First-principles data

Calculations on rhombohedral Cd₄BeS₂Se₃ in R3m, No. 160 with PBEsol yield an elastic Debye temperature of 161.2 K.

Experiment gives unstrained ZrSi2 (Cmcm) a volume of 16.71 Å³/atom (diffraction). With HSE06, we obtain for ZrSi2 in Cmcm (-2% biaxial strain in the (001) plane) a volume of 16 Å³ per atom.

Experiment gives Lu2Si2O7 (C2/m) at ambient pressure a volume of 12.51 Å³/atom (293 K, diffraction). Calculations on monoclinic lutetium pyrosilicate in C2/m, No. 12 (P = 16 GPa) with PBE0-1/3 yield a volume of 11 Å³ per atom.

As measured, SnBa3O (Pm-3m) has a volume of 32.34 Å³/atom (diffraction). With r2SCAN, we obtain for cubic antiperovskite SnBa₃O a volume of 33 Å³ per atom.

With PBEsol, we obtain for MgCdTeS in Pm (+1.8% shear strain between [001] and [010]) (remark: without LO-TO splitting) a top optical phonon of 336 cm⁻¹.

Calculations on hexagonal W₃N in P6₃22, No. 182 with PBEsol yield a resistivity at 300 K of 48 μΩ cm.

Calculations on monoclinic Zn₂HgCdS₄ in Cm, No. 8 (-1.5% uniaxial strain parallel to [010]) with r2SCAN yield a lowest optical phonon at the zone centre (negative if imaginary) of 24.85 cm⁻¹, a mean electronic relative permittivity of 6.111 and a long-wavelength refractive index (mean over directions) of 2.472.

Calculations on monoclinic WMoSc₂Mg₂O₈ in C2/m, No. 12 (P = 5 GPa) with PBEsol (remark: not the ground state) yield a net moment of 0.0 μB per atom.

Calculations on orthorhombic RbCN in Pmmn, No. 59 (at the lattice parameters of KCN) with r2SCAN yield a mean distance to the nearest neighbour of 1.737 Å and a mean distance from the Rb site to its 8 nearest neighbours of 3.029 Å.

With ωB97X, we obtain for trigonal GaSnAgF₆ in P3, No. 143 a calculated smallest direct gap of 10.06 eV.

With HISS, we obtain for tetragonal TaNa₃Se₄ in I4̄2m, No. 121 a volume of 32 Å³ per atom.

Calculations on Ti2SnO6 in P-31m with MACE-MPA-0 (machine-learned potential) yield an energy of formation of -2.7 eV per atom.

With LDA, we obtain for monoclinic SbS₂ in C2/m, No. 12 a lowest optical phonon at the zone centre (negative if imaginary) of 57.47 cm⁻¹.

With r2SCAN, we obtain for Nb3Pd in Pm-3n a density of 9.245 g/cm³, a mean distance to the nearest neighbour of 2.662 Å, a lattice constant a of 5.172 Å and a mean distance from the Pd site to its 12 nearest neighbours of 2.891 Å.

With PBEsol, we obtain for rhombohedral Al₂Ga₅P₃Sb₄ in R3m, No. 160 (P = 6 GPa) a lowest optical phonon at the zone centre (negative if imaginary) of 25.74 cm⁻¹.

Calculations on tetragonal Zn₃AuNi₂ in P4/mmm, No. 123 (at the lattice parameters of Ni₂AuCu₃) with optB88-vdW (remark: doubtful) yield a density of states within about 0.2 eV of the Fermi level of 0.427 states/eV per atom.

With PET-MAD-S 1.6 (machine-learned potential), we obtain for Cu6InGa in P-6m2 a bulk modulus of 118 GPa.

With PBEsol, we obtain for AuBr in I41/amd an elastic constant C44 of -0.80 GPa.

Calculations on orthorhombic BiInCdMg in Pmmm, No. 47 (under uniaxial strain of -2.4% in the [001] direction, other dimensions fixed) with MACE-MPA-0 (machine-learned potential) (remark: doubtful: it relaxed to a cell whose proportions differ from the given one's by over 8%) yield an energy relative to the unstrained cell of 2.510 meV/atom and a uniaxial stress, positive in tension of -1.301 GPa.

With GW (G₀W₀@r2SCAN), we obtain for triclinic SbSe₂S₃F in P1, No. 1 a calculated band gap of 1.5 eV.

Calculations on tetragonal Ga₂CuPSe₂ in I4̄m2, No. 119 with PET-OMat-S (machine-learned potential) yield a volume of 22 Å³ per atom.

Calculations on monoclinic VWTa₂C₂ in Pm, No. 6 with r2SCAN yield a calculated band gap of 0.0 eV.

Calculations on CdZnSnSe4 in I-4 (-1% biaxial strain in the (001) plane) with PET-MAD-S 1.6 (machine-learned potential) yield an energy relative to the unstrained cell of 0.796 meV/atom and a mean in-plane stress, positive in tension of -0.472 GPa.

With PBEsol, we obtain for orthorhombic B₃P₂Sb in Imm2, No. 44 (remark: doubtful) a mean electronic relative permittivity of 10.49 and a long-wavelength refractive index (mean over directions) of 3.239.